Simulation summary

1. monoclinic BaBiBS₄ [C2/m]: DFT-HSE06 calculated band gap 2.94 eV [experimental value: band gap = 2.34 eV (experimental value quoted from Geng et al.)]
2. rhombohedral Pt₆Al₈Si [R-3]: DFT-HSE06 volume 15.8 Å³ per atom
3. trigonal Co₃Ti₂Si [P-3m1]: DFT-r2SCAN net magnetic moment 0.50 μB per atom
4. trigonal Y₂Pd₄In₃ [P-3m1]: r2SCAN+rVV10 density of states within about 0.2 eV of the Fermi level 0.417 states/eV per atom